Computed values

Q: What does GGA-PBEsol give for BeHg$_{5}$S$_{3}$Se$_{3}$ (space group P3m1)?
A: The volume is 25.2 Å³/atom.

Task: estimate the GGA-PBEsol result for CaCdHP (space group P6$_{3}$mc) (-2% (0001) biaxial strain).
Answer: volume 18.0 Å³/atom

Task: estimate the PET-MAD-S 1.6 (machine-learned potential) result for AsAu$_{2}$Se (space group R-3m).
Answer: volume 20.0 Å³/atom

Q: What does SOGGA give for Be$_{2}$Cd$_{3}$Se$_{3}$Te$_{2}$ (space group R3m) (at p = 4 GPa)?
A: The volume is 19.6 Å³/atom.

Task: estimate the GGA-PBEsol result for CaCu$_{2}$GeTe$_{4}$ (space group I-4).
Answer: volume 29.9 Å³/atom

Task: estimate the DFT-LDA result for Cd$_{2}$Pb (space group Fm-3m).
Answer: volume 27.3 Å³/atom

Q: What does r2SCAN+rVV10 give for Tl2PdHg2Cl8 (space group C2/m)?
A: The volume is 26.1 Å³/atom.
Experiment gives it a volume of 27.05 Å³/atom (diffraction).

Task: estimate the SevenNet-l3i5 (machine-learned potential) result for AlCd$_{2}$O$_{4}$ (space group I4/mmm).
Answer: volume 11.6 Å³/atom

Task: estimate the r2SCAN meta-GGA result for Ru3Ni2Al5 (space group P2/m) (-0.75% biaxial strain in the (001) plane).
Answer: volume 12.6 Å³/atom

Q: What does SevenNet-l3i5 (machine-learned potential) give for LaPdZn (space group Pnma)?
A: The volume is 22.0 Å³/atom.

Task: estimate the rev-vdW-DF2 result for CdSn2Zn3O6 (space group P4mm).
Answer: volume 15.4 Å³/atom

Q: What does GGA-PBEsol give for ilmenite-type zinc metatitanate (+3% (0001) biaxial strain)?
A: The volume is 10.6 Å³/atom.

Task: estimate the MACE-MPA-0+D3(BJ) (machine-learned potential) result for Sr2SiGeH12 (space group R-3m) (+1.2% biaxial strain in the (0001) plane).
Answer: volume 10.5 Å³/atom

Task: estimate the rMS-RPBEl result for RhAl2 (space group Fm-3m).
Answer: volume 16.7 Å³/atom

Task: estimate the LAK result for Au$_{6}$BBi$_{2}$ (space group Fm-3m).
Answer: volume 20.8 Å³/atom

Task: estimate the r2SCAN meta-GGA result for AgPt (space group R-3m).
Answer: volume 16.1 Å³/atom

Q: What does GGA-PBEsol give for AuPbBi (space group Fddd)?
A: The volume is 25.5 Å³/atom.

Q: What does SevenNet-0 (machine-learned potential) give for Y3Fe5O12 (space group Ia-3d)?
A: The volume is 12.4 Å³/atom.
In the lab, it shows a volume of 11.85 Å³/atom (diffraction).

Q: What does r2SCAN+D3(BJ)-ATM give for CH7P7O4 (space group Pc) (+1% biaxial strain in the (100) plane)?
A: The volume is 14.8 Å³/atom.

Q: What does rev-vdW-DF2 give for silicon(IV) selenide (SiSe$_{2}$) (space group P-3m1)?
A: The volume is 21.8 Å³/atom.
When SiSe2 (Ibam) is measured, the volume is 28.25 Å³/atom (diffraction).

Q: What does r2SCAN meta-GGA give for Al$_{2}$FeMg$_{2}$S$_{6}$ (space group C2/m)?
A: The volume is 17.5 Å³/atom.

Task: estimate the HSE06+D3 result for Cl$_{6}$Li$_{2}$Te (space group P-31m).
Answer: volume 24.0 Å³/atom

Task: estimate the GGA-PBEsol result for palladosilicide (dipalladium silicide).
Answer: volume 13.9 Å³/atom
Experiment gives Pd2Si (P-62m) a volume of 13.94 Å³/atom (diffraction).

Q: What does GGA-PBEsol give for Mn$_{5}$Pt (space group Pmmm)?
A: The volume is 11.2 Å³/atom.